Calculated properties

Ge4HfSnO8 (P2/m), neutral Ge vacancy (site 2 of 2), 42-atom cell by DD-RSH-CAM (remark: doubtful: the result may have an error that comes from the set-up or the analysis) → largest atomic spin magnetic moment 0.168 μ_B
Heusler TiCo₂Sn (No. 225), (110) surface plane, 6.4 Å thick layer by LDA → E_vac − EF 4.29 eV
Ti6TaIn5 (Cmmm), (010) surface, 6.6 Å film by vdW-DF2 → calculated bandgap 0.00 eV
Al5 Ru6 Ta1 (No. 12), Au_Ru center (next to 7 Al, 6 Ru and 1 Ta), 1 out of 18 by BEEF-vdW → D(E) averaged from about 0.4 eV below to about 0.4 eV above EF 0.553 states/eV per atom
Pd2 Pt1 Se2 Te4 (No. 8) by r2SCAN → length of lattice vector a 12.60 Å, b-axis lattice constant 3.948 Å, c lattice constant 8.821 Å
delta′-NbN (P63/mmc), Al substituting for Nb, 1 in 18 by r2SCAN+SOC → D(E) averaged from about 0.4 eV below to about 0.4 eV above EF 0.240 states/eV per atom
hP12-WB₂, Ga_B center (site 2 of 3), 1 out of 32 by r2SCAN+D3(BJ)-ATM → D(E) averaged from about 0.4 eV below to about 0.4 eV above EF 0.265 states/eV per atom
Mg2ZrTiO6 (R3) by r2SCAN → formation energy from the elements -3.35 eV/atom
Cu2HgSiS4 (Pmn21), Be substituting for Si, 1 in 4 by HSE06 (remark: doubtful: it includes the strain energy of another functional's geometry) → substitution energy 1.74 eV
N3 Y4 (No. 166), (112̄0) surface plane, 5.2 Å thick layer by r2SCAN → E_vac − EF 2.70 eV
Ag4 Pd5 Pt1 (No. 123), (110) surface plane, 7.9 Å thick layer by r2SCAN+SOC (remark: doubtful: it includes the strain energy of another functional's geometry) → γ_surf 1.46 J/m^2
Ba8Sb3AsH4 (I4mm) by HSE06 → electron effective mass 0.26 m0
Mg1 S3 Zn2 (No. 36), (100) surface plane, 11.6 Å thick layer by PBEsol+U → calculated lowest direct bandgap 2.950 eV
Al2 Ge1 Mn1 (No. 63), (001) surface plane, 15.7 Å thick layer by HSE12 (remark: doubtful) → E_vac − EF 4.06 eV
N1 V1 (No. 109) by SevenNet-0 (machine-learned potential) → average volume per atom 8.6 Å^3/atom [experimental value: N1 V1 (Fm-3m): volume = 8.82 Å³/atom (293 K, diffraction)]
ZrRuAl (P-62m), (10-10) surface, 21.0 Å film by r2SCAN → mean NN distance 2.620 Å, height difference between the highest and lowest nuclei in the film 19.12 Å, minimum nearest-neighbour distance 2.526 Å
N6 Zn1 (No. 5), Cl_Zn center, dopant: Cl, 25% by r2SCAN → net magnetic moment of the simulation cell (spin only) 1 μ_B, largest atomic spin magnetic moment 0.131 μ_B
NaBaTa2O6 (C2/m), N substituting for O (site 2 of 2), 1 in 18 by MACE-MPA-0 (machine-learned potential) → substitution energy 2.59 eV
PdGeS (Pca21), neutral Ge vacancy, 24-atom cell, from the pure elements by AM05 (remark: doubtful: it includes the strain energy of another functional's geometry) → defect formation energy 3.02 eV
Al1 Ga1 Ge2 Mn2 (No. 74) by PBEsol → calculated bandgap 0.00 eV
Al8 Hf3 Sc1 (No. 156) by SCAN → D(E) averaged from about 0.4 eV below to about 0.4 eV above EF 0.391 states/eV per atom
H8 K1 N3 (No. 20) by r2SCAN+D3(BJ) → calculated largest energy gap near the Fermi level 3.074 eV, calculated HOMO-LUMO gap 3.074 eV
Cl18 K1 Rb2 V3 (No. 44) by SevenNet-0 (machine-learned potential) → average volume per atom 31.7 Å^3/atom
B2 FeAl, Nb_Al center, 1 out of 16 by SevenNet-l3i5 (machine-learned potential) → substitution energy 0.19 eV